Q: What does PET-OMAD-S (machine-learned potential) give for Lu3GeSe2 in Immm (fixed Sc3GeSe2 cell) (remark: without LO-TO splitting)?
A: The maximum zone-center phonon frequency (no LO-TO splitting) is 215 1/cm.

Task: estimate the GGA-PBEsol result for Al2PSb in R3m (+2.25% uniaxial strain along [0001]) (remark: without LO-TO splitting).
Answer: maximum zone-center phonon frequency (no LO-TO splitting) 415 1/cm

Q: What does GGA-PBEsol give for Sc2S3 in C2/m (-0.75% strain applied along the [010] axis) (remark: without LO-TO splitting)?
A: The maximum zone-center phonon frequency (no LO-TO splitting) is 372 1/cm.

Q: What does GGA-PBEsol give for In2Ga2BSb5 in I-4m2 (remark: without LO-TO splitting)?
A: The maximum zone-center phonon frequency (no LO-TO splitting) is 443 1/cm.

Q: What does r2SCAN meta-GGA give for Be3ZnS2Se2 in R3m ((0001) biaxial strain, ε = -3%) (remark: without LO-TO splitting)?
A: The maximum zone-center phonon frequency (no LO-TO splitting) is 628 1/cm.

Task: estimate the HSE06 hybrid DFT result for Nb3W3Ge2Si in P-62m (remark: without LO-TO splitting).
Answer: maximum zone-center phonon frequency (no LO-TO splitting) 484 1/cm

Q: What does r2SCAN meta-GGA give for CrGa in P213 (remark: not the ground state; doubtful; without LO-TO splitting)?
A: The maximum zone-center phonon frequency (no LO-TO splitting) is 333 1/cm.

Q: What does r2SCAN meta-GGA give for fluorite-type PtSn2 in Fm-3m (+1.2% biaxial strain in the (110) plane) (remark: without LO-TO splitting)?
A: The maximum zone-center phonon frequency (no LO-TO splitting) is 143 1/cm.

Q: What does PET-MAD-S 1.6 (machine-learned potential) give for Mg3CuS3Se in Cm (remark: without LO-TO splitting)?
A: The maximum zone-center phonon frequency (no LO-TO splitting) is 356 1/cm.

Task: estimate the GGA-PBEsol result for MgZnTe2 in Pmc2_1 (remark: without LO-TO splitting).
Answer: maximum zone-center phonon frequency (no LO-TO splitting) 258 1/cm

Q: What does r2SCAN meta-GGA give for SrLaAgSe3 in Cmcm (remark: without LO-TO splitting)?
A: The maximum zone-center phonon frequency (no LO-TO splitting) is 175 1/cm.

Q: What does rev-vdW-DF2 give for AuAsS2 in Pm (on the lattice of AuPS2) (remark: without LO-TO splitting)?
A: The maximum zone-center phonon frequency (no LO-TO splitting) is 410 1/cm.

Task: estimate the PET-OMat-S (machine-learned potential) result for WRh4Al3 in P4/mmm (remark: without LO-TO splitting).
Answer: maximum zone-center phonon frequency (no LO-TO splitting) 388 1/cm

As measured, La2CuO4 (Cmce) has a highest zone-centre phonon of 684 cm⁻¹ (10 K, infrared reflectance with Kramers-Kronig analysis).
Q: What does HSE06 hybrid DFT give for T′-La2CuO4 (remark: without LO-TO splitting)?
A: The maximum zone-center phonon frequency (no LO-TO splitting) is 504 1/cm.

Task: estimate the GGA-PBEsol result for Ta4CoSi in I422 (-1.6% strain applied along the [110] axis) (remark: without LO-TO splitting).
Answer: maximum zone-center phonon frequency (no LO-TO splitting) 444 1/cm

Task: estimate the PET-OMAD-S (machine-learned potential) result for WC-type NbN in P-6m2 (at p = 5 GPa) (remark: without LO-TO splitting).
Answer: maximum zone-center phonon frequency (no LO-TO splitting) 559 1/cm

Q: What does HSE06+D3(BJ) give for AuI in Cmme (remark: without LO-TO splitting)?
A: The maximum zone-center phonon frequency (no LO-TO splitting) is 207 1/cm.

Q: What does GGA-PBEsol give for Ca2PdH4 in I4/mmm (remark: without LO-TO splitting)?
A: The maximum zone-center phonon frequency (no LO-TO splitting) is 1776 1/cm.

Q: What does GGA-PBEsol give for Ga3AlN2As2 in Cm (remark: without LO-TO splitting)?
A: The maximum zone-center phonon frequency (no LO-TO splitting) is 549 1/cm.

Q: What does r2SCAN+D3(BJ) give for TaMoS3Te in P3m1 ((0001) biaxial strain, ε = -1%) (remark: without LO-TO splitting)?
A: The maximum zone-center phonon frequency (no LO-TO splitting) is 450 1/cm.

Task: estimate the PET-MAD-S 1.6 (machine-learned potential) result for Sr2Zn in I4/mcm (remark: without LO-TO splitting).
Answer: maximum zone-center phonon frequency (no LO-TO splitting) 112 1/cm

Q: What does GGA-PBEsol give for La2CuAg in R3m (remark: without LO-TO splitting)?
A: The maximum zone-center phonon frequency (no LO-TO splitting) is 130 1/cm.

Task: estimate the SevenNet-l3i5+D3(BJ) (machine-learned potential) result for ZnHgGe2O6 in R3 (remark: without LO-TO splitting).
Answer: maximum zone-center phonon frequency (no LO-TO splitting) 678 1/cm

Task: estimate the GGA-PBEsol result for BeZnTe2 in R3m (+4.5% equibiaxial strain in (0001), other strain components zero) (remark: without LO-TO splitting).
Answer: maximum zone-center phonon frequency (no LO-TO splitting) 442 1/cm

Q: What does HSE06 hybrid DFT give for YCuAu2 in P4/mmm (remark: without LO-TO splitting)?
A: The maximum zone-center phonon frequency (no LO-TO splitting) is 160 1/cm.

Q: What does r2SCAN meta-GGA give for HgO2 in Pa-3 (remark: without LO-TO splitting)?
A: The maximum zone-center phonon frequency (no LO-TO splitting) is 810 1/cm.

Task: estimate the r2SCAN meta-GGA result for SrPdO3 in C2/m (remark: without LO-TO splitting).
Answer: maximum zone-center phonon frequency (no LO-TO splitting) 619 1/cm

Q: What does HISS give for TiNbMo4 in P-3m1 (remark: without LO-TO splitting)?
A: The maximum zone-center phonon frequency (no LO-TO splitting) is 324 1/cm.

Task: estimate the GFN1-xTB (tight binding) result for Ga2AlP2As in Imm2 (remark: without LO-TO splitting).
Answer: maximum zone-center phonon frequency (no LO-TO splitting) 393 1/cm

Experimentally, KAuSe2 (P4/mbm) has a highest zone-centre phonon of 231 cm⁻¹ (far-infrared absorption).
Q: What does HISS give for KAuSe2 in P4/mbm (remark: without LO-TO splitting)?
A: The maximum zone-center phonon frequency (no LO-TO splitting) is 244 1/cm.

Task: estimate the GGA-PBEsol result for ZnZrF6 in R-3 (remark: without LO-TO splitting).
Answer: maximum zone-center phonon frequency (no LO-TO splitting) 652 1/cm

Task: estimate the PET-MAD-S 1.6+D3(BJ) (machine-learned potential) result for GeC2N4 in Pn-3m (remark: without LO-TO splitting).
Answer: maximum zone-center phonon frequency (no LO-TO splitting) 2423 1/cm